Zn3AsBr2Cl (Pm)
functional: B1WC
computed band gap E_g: 2.2 eV

Mo2P3 (P-6m2)
functional: r2SCAN+SOC
computed band gap E_g: 0.0 eV

CaMg2NP (P4/mmm)
functional: HSE06
computed band gap E_g: 0.9 eV

Cs2Mg2SnTe4 (C2/m)
functional: DD-RSH-CAM
computed band gap E_g: 2.1 eV

La2GaAl2Ge (P-6m2)
functional: HSE06
computed band gap E_g: 0.0 eV

GaAl3N4 (Amm2)
functional: GW (G₀W₀@HSE06)
computed band gap E_g: 4.9 eV
experiment: GaAl3N4 (alloy, P63mc): band gap 5.2 eV (film, doped, 295 K, photoluminescence)

Ca2MgTe3 (Immm)
functional: DD-PBE0
computed band gap E_g: 2.5 eV

ZrTi2Se6 (R-3), +4.5% biaxial strain parallel to (0001), zero out-of-plane strain
functional: HSE12s
computed band gap E_g: 0.7 eV

In3Al2N5 (R3m)
functional: PBEsol
computed band gap E_g: 0.3 eV
experiment: Al0.40In0.60N (alloy, P63mc): optical gap 2.3 eV (film, 298 K, apparent gap, high residual carrier concentration, optical transmittance)

TaRuN2 (Pmm2)
functional: HISS+SOC
computed band gap E_g: 0.0 eV

CaAuZn2 (R3m)
functional: r2SCAN+SOC
computed band gap E_g: 0.0 eV

Ba2Er2O5 (C2/m)
functional: r2SCANh
computed band gap E_g: 4.2 eV

ordered In0.5Ga0.5S (R3m), fixed InGaSe2 cell
functional: LDA
computed band gap E_g: 0.4 eV

TaS2 (R-3m), +6.75% shear, axes [11-20] and [1-100]
functional: r2SCAN+D3(BJ)
computed band gap E_g: 0.0 eV

vacancy-ordered double perovskite Cs2HfCl6
functional: HSE06
computed band gap E_g: 5.6 eV
experiment: optical gap 5.6 eV (powder, photoluminescence excitation maximum of the intrinsic 375 nm emission)

ordered Si0.5Ge0.5 (R-3m)
functional: HISS
computed band gap E_g: 1.2 eV
experiment: Si0.5Ge0.5 (alloy, amorphous): optical gap 1.43 eV (film, hydrogenated a-Si,Ge:H, about 50 at.% Ge, magnetron sputtered, Tauc plot)

FrRb3Br4 (Cmmm)
functional: PBEsol+D4+SOC
computed band gap E_g: 3.9 eV

HfZr2GeC4 (P3m1), fixed HfZr2SiC4 cell
functional: HSE06
computed band gap E_g: 1.3 eV

cubic Li3Bi (Fm-3m)
functional: evGW@r2SCAN
computed band gap E_g: 1.0 eV
experiment: band gap 0.7 eV (thermal gap)

ordered Mg0.5Cd0.25Zn0.25O (P-4m2)
functional: DSH
computed band gap E_g: 4.3 eV

CdI2-type HfSe2, +0.75% equibiaxial strain in (0001)
functional: LDA
remark: doubtful: the gap is so narrow that the bands may be crossed or inverted
computed band gap E_g: 0.0 eV
experiment: unstrained HfSe2 (P-3m1): band gap 1.1 eV

ordered Rb0.5Cs0.5ScSe2 (P-6m2)
functional: HSE06
computed band gap E_g: 2.3 eV

InGa5PSb5 (Pmm2)
functional: r2SCAN+D4
computed band gap E_g: 0.2 eV

Na2ZnPbSeS3 (Cm)
functional: PBEsol
computed band gap E_g: 0.2 eV